DFT results

## HgCdS2 in R3m, No. 160
PBEsol+D3(BJ) results
volume: 24.4 Å³ per atom

## RhTeCl in C2/m, No. 12
rev-vdW-DF2 results
volume: 23.0 Å³ per atom

## α-molybdenum monoboride
mBEEF results
volume: 10.1 Å³ per atom
lab value: volume = 10.23 Å³/atom (diffraction)

## Y3Rh2AuIn3 in P-62m, No. 189
PBEsol results
volume: 21.1 Å³ per atom